rhombohedral ScBi2FeO6 (scandium bismuth iron oxide) (space group R3, no. 146) / DFT-PBEsol (remark: not the ground state) / average volume per atom 12.9 Å³ per atom
BeHg2S2Se (space group P3m1) / MACE-MPA-0 (machine-learned potential) / elastic stiffness constant C44 10.37 GPa / VRH Poisson's ratio 0.377 / longitudinal acoustic velocity (polycrystalline average) 3.265 km/s / v_t (polycrystal) 1.452 km/s / Debye temperature from elastic constants 170.8 K
Zr3NbC4 (space group R-3m), -1% biaxial strain in the (0001) plane / DFT-PBEsol / average volume per atom 12.1 Å³ per atom
monoclinic HfSnS4 (hafnium tin sulfide) (space group Pc, no. 7) / DFT-PBEsol / electron effective mass m* 0.55 mₑ
rhombohedral SnSi4C5 (space group R3m, no. 160) / optB88-vdW / calculated smallest direct gap 2.317 eV
monoclinic Ti2CoPtSi2 (titanium cobalt platinum silicide) (space group P21/m, no. 11), under uniaxial strain of +2.4% in the [100] direction / DFT-PBEsol / average volume per atom 13.7 Å³ per atom
trigonal MgCdZn2O4 (magnesium cadmium zinc oxide) (space group P3m1, no. 156), under uniaxial strain of +0.75% in the [11-20] direction / DFT-PBEsol / average Poisson strain -0.271 %
monoclinic NbWGe2Si2 (space group Cm, no. 8), (001) biaxial strain, ε = +2% / PBE+SOC / electronic density of states near the Fermi level (within about 0.2 eV) 0.269 states/eV per atom
monoclinic PNbS4 (space group Cm, no. 8) / PBE+D3(BJ) / average volume per atom 17.7 Å³ per atom
hexagonal MoSeTe (space group P-6m2, no. 187) / HSE06@PBE / calculated energy band gap 1.07 eV
ScSbTe2Se, sheet / DFT-r2SCAN (remark: doubtful) / E_vac − E_VBM 5.97 eV
tetragonal Cs2NaAuCl6 (cesium sodium gold chloride) (space group I4/mmm, no. 139) / DFT-PBE (remark: doubtful) / hole conductivity effective mass (directional harmonic mean) 2.353 mₑ
tetragonal Zn2SSe (space group P-4m2, no. 115), (001) biaxial strain, ε = +1.5% / DFT-r2SCAN / out-of-plane strain ε_⊥ for the (001) orientation -1.840 %
Cd4Te3Se (space group R3m) / PET-OMat-S (machine-learned potential) / average volume per atom 27.9 Å³ per atom
Sn4S5TeSe2 (space group Cm) / DFT-PBEsol / electronic density of states near the Fermi level (within about 0.4 eV) 0.168 states/eV per atom
monoclinic GeSi3C4 (space group Cm, no. 8), (001) biaxial strain, ε = +1% / GFN1-xTB (tight binding) / electronic density of states near the Fermi level (within about 0.2 eV) 0.166 states/eV per atom / E(ε) − E(0) 2.101 meV/atom / half-trace of the in-plane stress tensor (compression negative) 2.825 GPa
anti-CdI2-type W2C, (0001) biaxial strain, ε = -0.8% / MACE-MPA-0 (machine-learned potential) / lowest zone-center optical phonon frequency (negative if imaginary) 82.69 1/cm
CaSnO2 (space group P4mm), on the lattice of PbSnO2 / PBEsol+D3(BJ) (remark: without LO-TO splitting) / top zone-centre optical mode 485 1/cm
1T-NbSe2 / r²SCAN+rVV10 / average volume per atom 22.0 Å³ per atom [expt.: NbSe2 (P-6m2): volume = 22.24 Å³/atom (diffraction)]
tetragonal PbSi4Ge5 (space group I-4m2, no. 119) / DFT-PBE / elastic stiffness constant C44 48.08 GPa / VRH Poisson's ratio 0.230 / longitudinal acoustic velocity (polycrystalline average) 4.938 km/s / v_t (polycrystal) 2.924 km/s / Debye temperature from elastic constants 334.9 K
orthorhombic PtRuGeSi (space group Pmc21, no. 26) / MACE-MPA-0 (machine-learned potential) / formation energy per atom -0.51 eV atom⁻¹
LaOBiS2, 2D form / revPBE+D3(BJ) / E_vac − E_VBM 5.15 eV
Ni / RPBE / Debye temperature from elastic constants 477.4 K [expt.: Debye temperature = 450 K (low-temperature value)]
Sn3PbS2Se2, 2D form, +3% in-plane biaxial strain / DFT-PBE / calculated smallest direct gap 1.435 eV